Calculated properties

HfTiRuN3 (P3m1) | PET-OMAD-S (machine-learned potential) | incompressibility 260 GPa
Al6C3As2 (R-3m) | MACE-MPA-0 (machine-learned potential) | incompressibility 109 GPa
face-centered cubic elemental rhodium | optB88-vdW | incompressibility 251 GPa; vs measured: bulk modulus = 269 GPa
Ta₃NbWMo₃ (Cmm2) | PET-OMAD-S (machine-learned potential) | incompressibility 218 GPa
TiTaCoAl₅ (P4/mmm) | DFT (PBE) | incompressibility 129 GPa
LiPO₂ (R-3m) | MACE-MPA-0 (machine-learned potential) | incompressibility 76 GPa
AlBiFe₂O₆ (R3) | MACE-MPA-0 (machine-learned potential) | incompressibility 155 GPa
Ga5Al3Se8 (P3m1) | MACE-MPA-0+D3(BJ) (machine-learned potential) | incompressibility 37 GPa
HfCoSi (F-43m), same cell size and shape as VCoSi | PET-OMat-S (machine-learned potential) | incompressibility 278 GPa
In₂BN₂As (Imm2) | PET-MAD-S 1.6 (machine-learned potential) | incompressibility 122 GPa
NaGa3Al (P6/mmm) | PET-MAD-S 1.6 (machine-learned potential) | incompressibility 46 GPa
VOTe (Pmn2₁) | PET-OMat-S (machine-learned potential) (remark: doubtful: it relaxed to a cell whose proportions differ from the given one's by over 8%) | incompressibility 28 GPa
GaAlP₂ (P3m1), same cell size and shape as GaAlAs₂ | DFT (PBEsol) | incompressibility 50 GPa
GdGa₂AlO₆ (Cm) | MACE-MPA-0+D3(BJ) (machine-learned potential) | incompressibility 128 GPa
tiemannite (mercury(II) selenide) | DFT (PBEsol) | incompressibility 52 GPa; vs measured: bulk modulus = 51.6 GPa (zinc blende, high-pressure elastic constant measurement)
rock-salt stannous sulfide (Fm-3m) | DFT (PBEsol) | incompressibility 61 GPa; vs measured: SnS (Pnma): bulk modulus = 36.6 GPa (synchrotron powder XRD under pressure)
CdAl2 (P-3m1) | DFT (PBEsol) | incompressibility 72 GPa
Ga₃AlP₂Sb₂ (Amm2) | PET-MAD-S 1.6 (machine-learned potential) | incompressibility 62 GPa
Sn₂TiZrO₆ (P4/mmm) | SevenNet-l3i5 (machine-learned potential) | incompressibility 162 GPa
LiCa₂In (Fm-3m) | MACE-MPA-0 (machine-learned potential) | incompressibility 25 GPa
FeMo (Pm-3m) | revPBE | incompressibility 209 GPa
LiPbP (P42/mmc) | PET-MAD-S 1.6 (machine-learned potential) | incompressibility 38 GPa
hexagonal gadolinium sesquioxide | PET-OMat-S (machine-learned potential) | incompressibility 137 GPa; vs measured: Gd2O3 (Ia-3): bulk modulus = 125 GPa (powder, equation of state)
rock-salt lanthanum monosulphide (Fm-3m) | DFT (PBE) | incompressibility 81 GPa; vs measured: bulk modulus = 89 GPa